Calculated properties

Fe2MnNi8Pd (P4mm, No. 99)
functional: r²SCAN
density of states within about 0.4 eV of the Fermi energy: 0.564 states/eV per atom
spin polarization ratio near the Fermi energy: -48.66 %
largest atomic spin magnetic moment: 3.708 μ_B

Au2In6Sn (P-3m1, No. 164), P3m1 chemical order, 17% hetero-pairs
functional: GGA-PBEsol
remark: doubtful
density of states within about 0.4 eV of the Fermi energy: 0.330 states/eV per atom

Ag2Au3Cd3Pd4 (P-3m1, No. 164), same cell size and shape as Pd4Au3Ag2In3
functional: GGA-PBEsol
density of states within about 0.4 eV of the Fermi energy: 0.333 states/eV per atom

CoMn2NiP2 (Pmn21, No. 31), +4.5% equibiaxial strain in (001)
functional: GGA-PBEsol
density of states within about 0.4 eV of the Fermi energy: 0.596 states/eV per atom
spin polarization ratio near the Fermi energy: -40.12 %
largest atomic spin magnetic moment: 2.543 μ_B
strain-induced change in total energy: 44.47 meV/atom
half-trace of the in-plane stress tensor (compression negative): 13.93 GPa

Cu2S6TeV3 (P-62m, No. 189)
functional: vdW-DF-cx
density of states within about 0.4 eV of the Fermi energy: 0.463 states/eV per atom

LaAl2B (P6222), +2% uniaxial strain along [11-20]
functional: r2SCAN+rVV10
density of states within about 0.4 eV of the Fermi energy: 0.445 states/eV per atom

Pd3Co5Si8 (Cm), +3% uniaxial strain along [100]
functional: r²SCAN
density of states within about 0.4 eV of the Fermi energy: 0.260 states/eV per atom
strain-induced change in total energy: 7.030 meV/atom
σ_uniaxial (tensile > 0): 6.064 GPa

AgPtRu2 (P3m1, No. 156), +3% equibiaxial strain in (0001)
functional: GGA-PBE
density of states within about 0.4 eV of the Fermi energy: 0.763 states/eV per atom

MnCd3 (P4/mmm)
functional: GGA-PBE
density of states within about 0.4 eV of the Fermi energy: 0.523 states/eV per atom
largest atomic spin magnetic moment: 3.692 μ_B

CuO8Zn7 (Amm2, No. 38)
functional: GGA-PBEsol
remark: doubtful
density of states within about 0.4 eV of the Fermi energy: 0.204 states/eV per atom
spin polarization ratio near the Fermi energy: -57.83 %

Co8NbTa2Ti (R3m, No. 160), -1.6% [0001] uniaxial strain
functional: GGA-PBEsol
density of states within about 0.4 eV of the Fermi energy: 1.401 states/eV per atom
spin polarization ratio near the Fermi energy: -5.09 %
largest atomic spin magnetic moment: 0.245 μ_B
strain-induced change in total energy: 3.915 meV/atom
σ_uniaxial (tensile > 0): -6.437 GPa

VTaSe4 (P-6m2), no spin
functional: GGA-PBE
remark: doubtful
density of states within about 0.4 eV of the Fermi energy: 0.728 states/eV per atom

Sc2YN3 (P-3m1), on the lattice of Sc2InN3
functional: GGA-PBEsol
density of states within about 0.4 eV of the Fermi energy: 0.043 states/eV per atom

NbSe8Ta2W (P3m1, No. 156), external pressure of 6 GPa
functional: GGA-PBE
remark: doubtful
density of states within about 0.4 eV of the Fermi energy: 0.516 states/eV per atom

Sc2TaNbRu4Si4 (Pm)
functional: SCAN
density of states within about 0.4 eV of the Fermi energy: 0.472 states/eV per atom

Ag5In3Sb4 (Pmm2, No. 25)
functional: revPBE+D3(BJ)
density of states within about 0.4 eV of the Fermi energy: 0.377 states/eV per atom

Pt7Si8Zr (Pm, No. 6)
functional: GGA-PBEsol
density of states within about 0.4 eV of the Fermi energy: 0.340 states/eV per atom

FeGe2 (Fmmm, No. 69)
functional: RPBE
remark: doubtful: the run may have ended in a false, metastable or unconverged electronic or spin state
density of states within about 0.4 eV of the Fermi energy: 0.421 states/eV per atom
largest atomic spin magnetic moment: 1.378 μ_B
lab value: FeGe2 (tetragonal Al2Cu type, I4/mcm): ordered moment = 1.2 μB (for Fe)

Ta2CrC3 (C2/m), on the lattice of Ta2WC3
functional: GGA-PBEsol
density of states within about 0.4 eV of the Fermi energy: 0.377 states/eV per atom
spin polarization ratio near the Fermi energy: 8.37 %
largest atomic spin magnetic moment: 1.817 μ_B

Pd2TeSe (P-6m2)
functional: GGA-PBEsol
density of states within about 0.4 eV of the Fermi energy: 0.759 states/eV per atom

CrO2Pd (C2/m, No. 12)
functional: AM05
density of states within about 0.4 eV of the Fermi energy: 0.356 states/eV per atom
largest atomic spin magnetic moment: 2.520 μ_B
lab value: CrO2Pd (delafossite, R-3m): ordered moment = 2.2 μB (single crystal, for Cr, 2 K, single-crystal neutron diffraction)

Mo2ReS8W (P-6m2, No. 187)
functional: r²SCAN
density of states within about 0.4 eV of the Fermi energy: 0.238 states/eV per atom

C2SiTa (Pm, No. 6)
functional: LDA
density of states within about 0.4 eV of the Fermi energy: 0.280 states/eV per atom

LiHgC12 (P6/mmm)
functional: GGA-PBE
remark: doubtful: it relaxed to a cell whose proportions differ from the given one's by over 8%
density of states within about 0.4 eV of the Fermi energy: 0.135 states/eV per atom